Compound; Symmetry; System; experiment; Theory; Remark; Electron affinity (EA) [eV]
GeSiN2O; Cc; (010)-oriented surface, film thickness 5.7 Å; -; DFT-PBE; -; 4.38
MoSeTe; P63mc; 2D form, 3 monolayers; -; optB86b-vdW; doubtful; 5.42
ZnSe; -; (110)-oriented surface, film thickness 8.0 Å; electron affinity 4.12 eV ((110) face, photoemission ionisation energy minus band gap); revPBE+D3(BJ); -; 3.52
Sr3P4; Fdd2; (010)-oriented surface, film thickness 4.3 Å; -; DFT-PBEsol; -; 1.92
zinc blende AlP; -; (110)-oriented surface, film thickness 9.7 Å; -; hybrid DFT (HSE06); -; 4.56
ordered Sc0.5In0.5N; P3m1; (11-20)-oriented surface, film thickness 5.3 Å; -; DFT-PBE; -; 3.44
cubic Mg2Sn; -; (111)-oriented surface, film thickness 3.9 Å; -; DFT-PBEsol; -; 3.41
wurtzite CdTe; P63mc; (10-10) surface, 7.9 Å film; CdTe (cubic, F-43m): electron affinity 4.28 eV; DFT-PBEsol; -; 3.88